| formula | space group | system | functional | remark | result | experiment |
|---|---|---|---|---|---|---|
| VNi₁₅Si₈O₃₂ | Cm | - | r2SCAN+U | - | shear modulus 80 GPa; Young's modulus 206 GPa | - |
| diarsenic trisulfide | P6₃cm | - | r2SCAN+rVV10 | - | bulk modulus 15 GPa | As2S3 (monoclinic alpha (orpiment), P21/c): bulk modulus = 13.3 GPa (300 K, high-pressure powder XRD) |
| Cu3Mg16O19 | P1 | - | r2SCAN+U | - | average volume per atom 9.3 Å³/atom | - |
| SnZn₉S₁₀ | C2 | - | DFT-r2SCAN | - | average volume per atom 20.3 Å³/atom | - |
| Al₆Li₂FrSb₃Te₆ | P4̄m2 | - | DFT-r2SCAN | - | heat of formation -0.66 eV per atom | - |
| Hf₁₅N₁₆ | Im3̄m | - | r2SCAN+rVV10 | - | heat of formation -1.97 eV per atom | - |
| Mg₃Er₄Si₂ | P2/m | (102̄)-oriented surface | DFT-r2SCAN | - | surface energy 1.10 J/m² | - |
| TiK₂S₃ | Cmcm | (201)-oriented surface | r2SCAN+rVV10 | - | surface energy 0.34 J/m² | - |
| Ba₂₃HgSb₈B₈O₂₄ | P3m1 | (112̄2)-oriented surface | DFT-r2SCAN | may be polar | surface energy 0.63 J/m² | - |
| In₂Ba₂Te₃ | R3̄m | - | r2SCAN+rVV10 | - | mass density 5.53 g/cc; energy relative to the most stable decomposition products 44 meV atom⁻¹; E_coh per atom 3.75 eV per atom | - |
| Na₂SiP₂O₈ | P3̄ | compare: mixture | RPBE | - | V_RPBE 12.72 Å³/atom; energy of formation E_f at the RPBE level -2.129 eV per atom | - |
| VTi₃C₃N | I4₁32 | isolated Cu impurity | DFT-r2SCAN | - | copper heat of solution 3.34 eV; ΔH_sol(Cu) at saturation 3.34 eV; lattice volume change per dissolved copper atom 9.1 Å³; enthalpy of solution at saturation relative to that from the pure element 0.00 eV | - |
| Zn₉Ge₈Ta₂O₃₀ | R3 | - | DFT-r2SCAN | - | shear modulus 60 GPa; Young's modulus 163 GPa | - |
| ZnCu₅Pt₄ | P4/m | - | DFT-r2SCAN | - | heat of formation -0.24 eV per atom | - |
| Bi₃LuO₆ | P1 | - | r2SCAN+U | - | heat of formation -1.97 eV per atom | - |
| CoRh4Cd2SiB2 | P4/mbm | - | DFT-r2SCAN | - | heat of formation -0.42 eV per atom | - |